First-principles data

[r²SCAN] RuZnAg₂O₄ (space group P2/m): cell volume per atom = 13 Å³/atom
[r²SCAN] SrCuIn5 (space group P4bm): cell volume per atom = 25 Å³/atom
[r2SCAN+rVV10] Y2PtSe5 (space group Pbam): cell volume per atom = 22 Å³/atom
[r²SCAN] Sr₄O₃ (space group I4̄3m): cell volume per atom = 21 Å³/atom
[r²SCAN] AgPt₃O (space group Pm): cell volume per atom = 15 Å³/atom
[r²SCAN] AlRu₄Fe₂Ge (space group R3̄m): cell volume per atom = 13 Å³/atom
[r²SCAN] Cd2Sb2O7 (space group P3121): cell volume per atom = 12 Å³/atom
[r²SCAN] Ta₅N₃ (space group P3̄c1): cell volume per atom = 13 Å³/atom
[r²SCAN] RhV₆Hf (space group P2₁/m): cell volume per atom = 15 Å³/atom
[r²SCAN] NbLaBaO₅ (space group P2₁2₁2₁): cell volume per atom = 15 Å³/atom
[r²SCAN] Cr₄InAgS₈ thiospinel: cell volume per atom = 19 Å³/atom
[r²SCAN] Ti₃AlN₅ (space group P6₃/mmc): cell volume per atom = 11 Å³/atom
[r2SCAN+rVV10] Bi2PN (space group Cmc21): cell volume per atom = 25 Å³/atom
[GGA-PBEsol] Ta₂NiLa₂Sr₂N₇ (space group Immm): cell volume per atom = 16 Å³/atom
[r²SCAN] CoRu2 (space group R-3m): cell volume per atom = 13 Å³/atom
[r²SCAN] B1 PbSe: cell volume per atom = 29 Å³/atom; vs experiment: volume 28.71 Å³/atom (diffraction)